formula  symmetry  method  remark  calculated bandgap [eV]  experiment
GaTl<sub>4</sub>Cl<sub>5</sub>  I4, #79  PBE  -  2.44  -
BeCoTa<sub>4</sub>  P4/mcc, #124  r2SCAN  -  0.00  -
Ir<sub>6</sub>Er<sub>2</sub>B  Cm, #8  PBE  4f levels left out  0.00  -
PbPdF4  I4/mcm  HSE06  -  3.05  -
RbAgS  P-6m2  an optimally tuned hybrid with spin-orbit coupling  -  1.77  -
ilmenite AgSbO<sub>3</sub>  R-3, #148  HSE06  -  1.82  band gap 2.5 eV (ilmenite, ceramic, 300 K, spectroscopic ellipsometry)
Ta<sub>2</sub>NiBa<sub>3</sub>O<sub>9</sub>  P-3m1, #164  r2SCAN+U  -  3.98  -
AuRbI<sub>2</sub>  I-42m, #121  DD-r2SCANH with spin-orbit coupling  -  3.95  -
PbRhNb  F-43m, #216  r2SCAN  -  1.02  -
Cs<sub>2</sub>TeAt<sub>6</sub>  Fm-3m, #225  HSE06  -  1.14  -
TaTl<sub>2</sub>RbS<sub>4</sub>  Ama2, #40  r2SCAN  -  2.88  -
MgSe  P4<sub>3</sub>32, #212  GW (G₀W₀@HSE06)  -  4.08  MgSe (zinc blende, F-43m): band gap 4.05 eV (300 K)